First-principles data

Task: estimate the GFN1-xTB (tight binding) result for orthorhombic Ga2AlP3 (C222, no. 21) ((010) plane strained biaxially by -1.5%).
Answer: volume 21.8 Å³/atom

Q: What does DFT (r2SCAN) give for monoclinic Sn2CSi (P2_1/m, no. 11)?
A: The volume is 21.3 Å³/atom.

Task: estimate the MACE-MPA-0 (machine-learned potential) result for monoclinic MgZn5S6 (Cm, no. 8) (under 2 GPa pressure).
Answer: volume 20.2 Å³/atom

Task: estimate the DFT-PBEsol result for Ca2AuGe (Amm2).
Answer: volume 24.2 Å³/atom

Task: estimate the PBEsol+D3(BJ) result for rhombohedral InGaSe2 (R3m, no. 160) ((0001) plane strained biaxially by -1.6%).
Answer: volume 24.5 Å³/atom

Q: What does PET-OMat-S (machine-learned potential) give for trigonal Tl2MnCoBr6 (P-3m1, no. 164) ((0001) plane strained biaxially by +0.75%)?
A: The volume is 31.1 Å³/atom.

Task: estimate the WC result for rhombohedral Cd5ZnS6 (R3, no. 146).
Answer: volume 23.9 Å³/atom

Task: estimate the DFT-PBEsol result for monoclinic Cu6S2HCl (C2, no. 5).
Answer: volume 13.9 Å³/atom

Q: What does DFT-PBEsol give for alpha-cristobalite-type CO2 (under 9 GPa pressure)?
A: The volume is 7.1 Å³/atom.
In the lab, CO2 (Pa-3) at ambient pressure shows a volume of 14.82 Å³/atom (150 K, diffraction).

Q: What does PET-MAD-S 1.6 (machine-learned potential) give for hexagonal Nb5Si3 (P6_3/mcm, no. 193) ((11-20) plane strained biaxially by -2%)?
A: The volume is 15.8 Å³/atom.
Experiment gives unstrained Nb5Si3 (I4/mcm) a volume of 15.91 Å³/atom (diffraction).

Q: What does DFT-PBEsol give for orthorhombic Co5CuSn2 (Pmm2, no. 25)?
A: The volume is 12.6 Å³/atom.

Task: estimate the MACE-MPA-0 (machine-learned potential) result for cubic Ba2ZrTiO6 (Fm-3m, no. 225).
Answer: volume 14.2 Å³/atom

Task: estimate the DFT-PBEsol result for trigonal WSiC2 (P3m1, no. 156) (-1.5% strain applied along the [11-20] axis).
Answer: volume 11.4 Å³/atom

Task: estimate the SCAN result for tetragonal Mg2YCAs (P4mm, no. 99).
Answer: volume 18.6 Å³/atom

Q: What does DFT (r2SCAN) give for tetragonal NaAgSe (P4/nmm, no. 129) ((001) plane strained biaxially by -1.5%)?
A: The volume is 21.2 Å³/atom.

Q: What does DFT-PBEsol give for tetragonal Hf5CN4 (I4/m, no. 87)?
A: The volume is 11.5 Å³/atom.

Task: estimate the DFT-PBEsol result for monoclinic Zr6Al2CO (C2/m, no. 12) ((001) plane strained biaxially by -1.2%).
Answer: volume 17.0 Å³/atom

Q: What does DFT (LDA) give for tetragonal YSc2P3 (P4/mmm, no. 123)?
A: The volume is 19.0 Å³/atom.

Task: estimate the DFT-PBE result for trigonal Sr2H3I (P-3m1, no. 164) (+1% strain applied along the [1-100] axis).
Answer: volume 20.2 Å³/atom

Task: estimate the DFT (r2SCAN) result for monoclinic Ga3AlAs3Sb (Cm, no. 8) (-0.8% strain applied along the [001] axis).
Answer: volume 24.2 Å³/atom

Q: What does DFT-PBEsol give for orthorhombic HfZr3Se8 (Pmmm, no. 47)?
A: The volume is 22.5 Å³/atom.

Task: estimate the SevenNet-l3i5 (machine-learned potential) result for cubic AuCd2 (Fm-3m, no. 225).
Answer: volume 24.4 Å³/atom

Q: What does DFT-PBE give for 2H-AlP (+3% strain applied along the [11-20] axis)?
A: The volume is 21.2 Å³/atom.

Task: estimate the PET-MAD-S 1.6 (machine-learned potential) result for monoclinic SnMgGe2N4 (Cm, no. 8).
Answer: volume 13.3 Å³/atom